| compound | symmetry | system | method | remark | atomic volume [A^3/atom] | experiment |
|---|---|---|---|---|---|---|
| Al4PbFe5 | P4/mmm, #123 | - | SevenNet-l3i5 (machine-learned potential) | - | 13.2 | - |
| Rh2Fe3 | P4/mmm, #123 | - | MACE-MPA-0 (machine-learned potential) | - | 13.3 | - |
| alpha-NbO2 | - | -0.5% (001) biaxial strain | rev-vdW-DF2 | - | 11.8 | unstrained NbO2 (I41/a): volume 11.69 Å³/atom (diffraction) |
| PtZn7 | Fm-3m | +0.5% biaxial strain in the (110) plane | r2SCAN | doubtful: the k-mesh, or the interpolation on it, may be too coarse | 14.1 | - |
| VNb3O10 | Pm, #6 | - | r2SCAN+D3(BJ) | - | 12.2 | - |
| MgSn2O3 | Pmn2_1, #31 | +1% (001) biaxial strain | PBEsol | - | 18.7 | - |
| Pd5Au2Cu | I4/mmm | +1.5% uniaxial strain along [100] | EAM (force field) | - | 15.0 | - |
| AuRh8 | I4/mmm, #139 | - | PBEsol | - | 13.9 | - |
| Y6Sb5S | C2/m, #12 | - | r2SCAN | - | 28.5 | - |
| Cd2NF | I4_1/amd, #141 | - | SevenNet-l3i5 (machine-learned potential) | - | 15.6 | - |
| Pt2Ge2TeSe | P21 | -1% uniaxial strain along [010] | r2SCAN | - | 19.6 | - |
| SrS3 | P-42_1m, #113 | - | r2SCAN+D3(BJ) | - | 22.0 | - |
| Rb2TiWN4 | I-4 | - | MACE-MPA-0 (machine-learned potential) | - | 19.1 | - |
| Ta2Si5C4Ge3 | R3m, #160 | at 1 GPa | r2SCAN | - | 14.5 | - |
| In2Sc2YN5 | R3m, #160 | +1% strain applied along the [0001] axis | PBEsol | - | 12.4 | - |
| NiY5Se4 | I4/m, #87 | +2.4% (001) biaxial strain | r2SCAN | - | 24.8 | - |